First-principles data

When trigonal NbTi₅N₆ (space group P3̄m1) (uniaxial strain ∥ [11̄00]: +2.25%, transverse dimensions constant) is calculated with r2SCAN, the average nearest-neighbor distance is 2.133 Å, the shortest Ti nearest-neighbour distance is 2.115 Å and the first-shell Ti bond distance (max.) is 2.164 Å.
We ran PBEsol on orthorhombic Li₂NaF₃ (space group Immm) (under 4.5 GPa) and found that its lattice parameter along the a axis is 2.887 Å, its lattice parameter b is 4.268 Å, its lattice constant c is 8.831 Å, its D_calc is 2.865 g/cm³ and its average nearest-neighbor distance is 1.981 Å.
We ran PBE on GeSi4C5 (space group R3m) (-1.5% biaxial strain in the (0001) plane) and found that its electron effective mass m* is 0.33 mₑ.
When NiSi (space group Pmmn) (+3.6% uniaxial strain along [010]) is calculated with PET-OMat-S (machine-learned potential), the cell volume per atom is 12 Å³ per atom. Measurements on unstrained NiSi (Pnma) find a volume of 12.15 Å³/atom (diffraction).